{"formula": "Ca3Cd2Se4Te", "sg": "Cm", "xc": "optB88-vdW", "volume [Å³ per atom]": 26.7}
{"formula": "rhombohedral Pb4S3Te", "sg": "No. 160", "xc": "LDA", "volume [Å³ per atom]": 31.5}
{"formula": "tetragonal Zr6Zn2AlIn3", "sg": "No. 107", "xc": "HSE", "volume [Å³ per atom]": 20.3}
{"formula": "Al5P3As2", "sg": "Imm2", "xc": "PET-OMAD-S (machine-learned potential)", "volume [Å³ per atom]": 21.4}
{"formula": "cubic V6AlZn", "sg": "No. 200", "xc": "MACE-MPA-0 (machine-learned potential)", "volume [Å³ per atom]": 13.6}
{"formula": "tetragonal ScTiNi4Al2", "sg": "No. 123", "xc": "BLYP", "volume [Å³ per atom]": 13.9}
{"formula": "double perovskite Ba2LuSbO6", "xc": "GGA-PBEsol", "volume [Å³ per atom]": 14.5}
{"formula": "tetragonal Ti2NbBi", "sg": "No. 123", "xc": "LAK", "volume [Å³ per atom]": 19.9}
{"formula": "orthorhombic Ta4CN3", "sg": "No. 25", "xc": "mBEEF", "volume [Å³ per atom]": 10.7}
{"formula": "PtO", "sg": "P42/mmc", "xc": "LDA", "volume [Å³ per atom]": 12.3, "measured": "volume = 12.34 Å³/atom (diffraction)"}
{"formula": "trigonal Mg2Al2Se3Te2", "sg": "No. 164", "xc": "vdW-DF3-opt2", "volume [Å³ per atom]": 26.1}
{"formula": "rhombohedral Cd3HgS2Te2", "sg": "No. 160", "xc": "PET-OMAD-S (machine-learned potential)", "volume [Å³ per atom]": 29.3}
{"formula": "Nb3CuAu2Zn6", "sg": "Cmmm", "case": "-1.2% uniaxial strain along [010]", "xc": "GGA-PBEsol", "volume [Å³ per atom]": 14.9}
{"formula": "trigonal Al4As3Sb", "sg": "No. 156", "xc": "r²SCAN", "volume [Å³ per atom]": 24.4}
{"formula": "monoclinic AsP5", "sg": "No. 8", "xc": "rVV10", "volume [Å³ per atom]": 21.4}
{"formula": "triclinic Sc3CuO6", "sg": "No. 2", "xc": "r²SCAN", "volume [Å³ per atom]": 10.8}
{"formula": "tetragonal Zr2Co2BiSb", "sg": "No. 115", "case": "m/n superlattice, m = 2, n = 2", "xc": "GGA-PBEsol", "volume [Å³ per atom]": 18.7}
{"formula": "monoclinic SnGe2Si6C", "sg": "No. 8", "xc": "AM05", "volume [Å³ per atom]": 19.8}
{"formula": "cubic MgS2", "sg": "No. 205", "xc": "vdW-DF3-opt2", "volume [Å³ per atom]": 18.9}
{"formula": "orthorhombic GaIn4As3N2", "sg": "No. 44", "xc": "r²SCAN", "volume [Å³ per atom]": 21.3}
{"formula": "hexagonal BaCuSi", "sg": "No. 194", "xc": "BLYP", "volume [Å³ per atom]": 27.1}
{"formula": "trigonal Ga4B2PSb5", "sg": "No. 156", "xc": "LDA", "volume [Å³ per atom]": 22.8}
{"formula": "orthorhombic Ag2FeSnS4", "sg": "No. 42", "xc": "HSE", "volume [Å³ per atom]": 23.4, "measured": "Ag2FeSnS4 (I-42m): volume = 22.57 Å³/atom (diffraction)"}
{"formula": "ZrTaSnS6", "sg": "P3m1", "case": "at 3 GPa", "xc": "r2SCAN+D3(BJ)", "volume [Å³ per atom]": 20.2}
{"formula": "rhombohedral HfNbC2", "sg": "No. 166", "case": "(11-20) biaxial strain, ε = +1%", "xc": "PET-OMat-S (machine-learned potential)", "volume [Å³ per atom]": 12.1}
{"formula": "LaAuSO2", "sg": "P21", "xc": "GGA-PBEsol", "volume [Å³ per atom]": 19.9}
{"formula": "MgAg2SnS4", "sg": "I-4", "xc": "r²SCAN", "volume [Å³ per atom]": 23.9}
{"formula": "trigonal ScAgTe2", "sg": "No. 164", "xc": "r²SCAN", "volume [Å³ per atom]": 26.5}
{"formula": "tetragonal RuPt2RhAl2", "sg": "No. 115", "xc": "PET-MAD-S 1.6 (machine-learned potential)", "volume [Å³ per atom]": 17.0}
{"formula": "1T-HfSe2", "sg": "No. 164", "xc": "vdW-DF3-opt1", "volume [Å³ per atom]": 24.5}
{"formula": "orthorhombic FrPdH", "sg": "No. 63", "xc": "BEEF-vdW", "volume [Å³ per atom]": 30.0}
{"formula": "zinc-blende InP", "sg": "F-43m", "xc": "Vashishta (force field)", "volume [Å³ per atom]": 25.3, "measured": "volume = 25.41 Å³/atom (diffraction)"}